First-principles data

GGA-PBEsol gives Ag2MgGeS4 (space group I-42m) a frequency of the lowest Γ-point optical mode (negative values denote imaginary frequencies) of -57.52 cm^-1.

PET-MAD-S 1.6+D3(BJ) (machine-learned potential) predicts that ZrSPo (space group Pnma) (under uniaxial strain of +1% in the [100] direction) has a volume per atom of 28.2 Å³/atom.

HLE17 predicts that PbCdSeTe (space group P-4m2) has a calculated band gap of 1.31 eV.

rev-vdW-DF2 gives ordered Zr0.5Ti0.5SeTe (space group P3m1) (at 4.5 gigapascals) a volume per atom of 23.4 Å³/atom.

MACE-MPA-0 (machine-learned potential) gives PuOs2 (space group P63/mmc) a volume per atom of 17.9 Å³/atom. Experiment gives PuOs2 (Fd-3m) a volume of 17.79 Å³/atom (diffraction).

r²SCAN predicts that Pb2Zn5S7 (space group R3m) has a calculated minimum direct band gap of 0.906 eV.

GW (G0W0 from r²SCAN) predicts that SbF3 (space group Ama2) has a calculated band gap of 7.10 eV. Experiment gives it an optical gap of 4.3 eV (UV-vis-NIR absorption edge).

mBJ gives Be4ZnSe5 (space group I-4m2) a directional harmonic mean hole mass ⟨1/m_h*⟩⁻¹ of 0.516 m_e.

PET-MAD-S 1.6 (machine-learned potential) predicts that Pb8S5SeTe2 (space group P2/m) has a frequency of the lowest Γ-point optical mode (negative values denote imaginary frequencies) of -47.15 cm^-1.

r²SCAN gives KLaSn2O6 (space group I-42m) (+2% biaxial strain in the (001) plane) an a of 5.785 Å, a unit-cell parameter c of 8.150 Å, a crystallographic density D_x of 6.227 g cm⁻³, an average nearest-neighbour interatomic distance of 2.174 Å, a distance from oxygen to the closest atom in its first coordination shell of 2.038 Å and a longest O–neighbour distance in the first coordination sphere of 2.095 Å.

WC predicts that B6NP4As (space group P3m1) has a calculated band gap of 0.27 eV.

mTASK predicts that CdHg3Zn3Se7 (space group R3m) has a median optical transition energy of 5.405 eV.